Li2MgPbSe3S (space group P1)
functional: DFT (LDA)
hole effective mass (harmonic mean over directions): 0.482 m0

K2TlInCl8 (space group I-4, no. 82), under 3 GPa pressure
functional: DFT-PBEsol
remark: without LO-TO splitting
highest optical phonon frequency at Γ: 323 1/cm

ordered SnS0.4Te0.6 (space group Cm, no. 8)
functional: DFT-r2SCAN
lowest zone-center optical phonon frequency (negative if imaginary): 34.52 1/cm

TiNb2Al (space group P42/mmc, no. 131)
functional: HSEsol
atomic volume: 16.6 Å3/atom

Z-phase TaCrN
functional: DFT-HSE06
mean density of states in a window of roughly ±0.2 eV centred on EF: 0.271 states/eV per atom

LuPdSi (space group P63/mmc, no. 194)
functional: DFT-r2SCAN
remark: doubtful
mean density of states in a window of roughly ±0.2 eV centred on EF: 0.623 states/eV per atom

Ba2CuO3 (space group Immm), -0.5% uniaxial strain along [001]
functional: DFT (LDA)
mean density of states in a window of roughly ±0.2 eV centred on EF: 0.119 states/eV per atom

RhPt2 (space group Immm, no. 71)
functional: DFT-PBEsol
atomic volume: 14.5 Å3/atom

ScGaO3 (space group P63/mmc, no. 194)
functional: DFT-r2SCAN
atomic volume: 11.0 Å3/atom

Sr4NiPtCu2P4 (space group Imm2), +1% biaxial strain in the (001) plane
functional: r2SCAN+SOC
atomic volume: 21.1 Å3/atom

GaGe5 (space group P-6m2)
functional: SevenNet-l3i5 (machine-learned potential)
E_f: 0.28 eV/atom

wurtzite InN (space group P63mc), -4.5% biaxial strain in the (10-10) plane
functional: PET-OMAD-S (machine-learned potential)
atomic volume: 14.8 Å3/atom
experiment: unstrained InN (P63mc): volume = 15.39 Å³/atom (diffraction)

MoTiSi3C5 (space group P3m1, no. 156)
functional: DFT-PBEsol
mean density of states in a window of roughly ±0.2 eV centred on EF: 0.330 states/eV per atom

CoAu5 (space group Cmmm)
functional: EAM (force field)
remark: not the ground state; doubtful: it relaxed to a cell whose proportions differ from the given one's by over 8%
compression modulus: 176 GPa

ScRhZn4 (space group F-43m, no. 216), uniaxially strained by +2.4% along [001], zero transverse strain
functional: DFT-r2SCAN
remark: doubtful
ε(0): 62.0

CsRbNa4Cu2S4 (space group Cmmm, no. 65)
functional: DFT (LDA)
E_f: -0.99 eV/atom